First-principles data

## monoclinic ordered Sc₀.₃₇₅In₀.₃₇₅Ga₀.₂₅N (P2/m)
r²SCAN results
static dielectric constant: 74.4

## tetragonal HgRbCsO₂ (I4mm)
GGA-PBEsol results
isotropically averaged refractive index n(λ → ∞): 1.807
birefringence Δn (n_e − n_o): 0.246

## cubic SnAgSb (F-43m), uniaxial strain ε = +2.25% along [001]
PET-OMat-S+D3(BJ) (machine-learned potential) results
lowest ω_opt(Γ) (< 0 if imaginary): 62.65 cm^-1

## monoclinic Sn₃Si₂Ge (Cm)
r²SCAN results
maximum phonon frequency at Γ (simulation cell): 382.8 cm^-1
energy of mixing ΔE_mix (reference states: SnGe and SnSi, both in space group Imm2): 11.72 meV atom⁻¹

## stannite InMn₂CuSe₄, -0.75% isotropic strain within the (001) plane
HSE results
lowest ω_opt(Γ) (< 0 if imaginary): 59.16 cm^-1

## 2H-CuAlO2 (P63/mmc)
HSE results
theoretical minimum direct band gap: 3.951 eV

## tetragonal CuAgCaSi₂ (I-4m2)
HISS results
B_0: 86 GPa

## tetragonal Zr₂YN₃ (I4/mmm), -0.5% isotropic strain within the (001) plane
r²SCAN results
average DOS within approximately ±0.2 eV of the Fermi level: 0.256 states/eV per atom
ΔE vs. the undeformed cell: 1.102 meV atom⁻¹
avg. in-plane stress (+ = tension): -2.728 GPa

## calcite CaCO3 (R-3c)
BLYP results
mean atomic volume: 13.0 Å³/atom
experimental value: volume 12.27 Å³/atom (diffraction)

## orthorhombic CN (Pnnm), +1% isotropic strain within the (010) plane
GGA-PBEsol results
remark: without LO-TO splitting
highest Γ-point phonon frequency: 1303 cm^-1
experimental value: unstrained CN (Pbca): highest zone-centre phonon 2340 cm⁻¹ (20 K, Raman spectroscopy)

## Tl2SeI4 (I4/mmm)
optB88-vdW results
lowest ω_opt(Γ) (< 0 if imaginary): 19.60 cm^-1

## tetragonal Zn₃HfAl₂ (P4/mmm)
HSE results
theoretical bandgap energy: 0.00 eV

## TlGeP (P3m1)
HSE results
lowest ω_opt(Γ) (< 0 if imaginary): 35.02 cm^-1

## rhombohedral CaSb₂SnO₆ (R3)
GGA-PBEsol results
remark: without LO-TO splitting
highest Γ-point phonon frequency: 660 cm^-1

## GaAl2Sb3 (I-4m2), at 0.5 GPa
PET-OMat-S (machine-learned potential) results
mean atomic volume: 29.9 Å³/atom

## rhombohedral ordered Hg₀.₂₅Zn₀.₇₅S₀.₇₅Se₀.₂₅ (R3m)
r²SCAN+D3(BJ) results
E_form: -0.77 eV/atom